Calculations on PtCu6Zn (P4/mmm) with r2SCAN yield an electric field gradient Vzz at Zn of -1.73 ×10²¹ V/m², a (Vxx − Vyy)/Vzz at the Zn site of 0.00, a size of the Zn NMR quadrupolar coupling CQ of 5.09 MHz and a highest Zn NQR frequency of 1.53 MHz.
Calculations on Fe2RhCl8 (Cm) with r2SCAN+U+rVV10 yield an average volume per atom of 24.8 Å3/atom.
With r2SCAN, we obtain for CaNi2Ir3 (P6/mmm) a color coordinate L* of 85, an a* (CIELAB colour) of 0.00, a CIE 1976 b* coordinate of -3 and a chroma C* of 3.
Calculations on PtBiAs (P2_13) with r2SCAN yield a mean net atomic charge of Pt from Bader analysis of -0.60 e, a mean net atomic charge of Bi from Bader analysis of 0.64 e and a mean net atomic charge of As from Bader analysis of -0.04 e.
With r2SCAN, we obtain for Pd5Cu4Al (P4/mmm) a mean imaginary dielectric constant ε₂ due to interband transitions at wavelengths of 800 to 2500 nm of 38.
With r2SCAN, we obtain for Mg5Ni (C2/m) a real relative permittivity (n² − k²) at 633 nm of -19 and an ε″(633 nm) of 29.
When NbO(PO4) (Pnma) is measured, the volume is 14.25 Å³/atom (diffraction). Calculations on NbO(PO4) (Pnma) with r2SCAN yield an average volume per atom of 13.1 Å3/atom.
With r2SCAN, we obtain for BaSrBiSbO6 (F-43m) a band-gap shift per unit pressure of 12.1 meV/GPa, a calculated volume deformation potential of the band gap aV of -1.66 eV, a calculated direct-gap volume deformation potential aV of -2.94 eV and a bulk modulus under hydrostatic loading of 136 GPa.
Calculations on Rb2Pm2HfTe6 (C2/m) with r2SCAN+rVV10 (remark: 4f levels left out) yield an energy above the hull (EAH) of 38 meV per atom, a ρ of 5.43 g/cm^3 and a ΔEf with SOC of -1.431 eV/atom.
Calculations on Eu3GdAl8 (R3m) with r2SCAN yield a DOS at the Fermi level of 0.59 per eV per atom.
Calculations on Mn4CrTe8 (C2/m) with r2SCAN+rVV10 yield a B0 of 44 GPa.
With r2SCAN+rVV10, we obtain for Li3CeU3Se8 (R-3m) a magnetization of 0.27 T and a DOS spin polarization at EF of 100 %.
With r2SCAN with spin–orbit coupling, we obtain for PbS (P6_3mc) a spin splitting ΔEVB of 130 meV, an energy separation of the spin-split conduction bands of 8 meV and a spin-splitting parameter α of the conduction band of 0.36 eV Å.
Calculations on Ca2Pd8As (Amm2) with r2SCAN yield a mean net atomic charge of Ca from Bader analysis of 1.47 e, a mean net atomic charge of Pd from Bader analysis of -0.36 e and a mean net atomic charge of As from Bader analysis of -0.03 e.
Calculations on C8H6Cl2O2 (P-1) with r2SCAN+rVV10 yield an electron band mass of 3.10 m_0.
With r2SCAN with spin–orbit coupling, we obtain for CaCO3 (P2_1) a r²SCAN energy gap with spin-orbit interaction of 5.62 eV.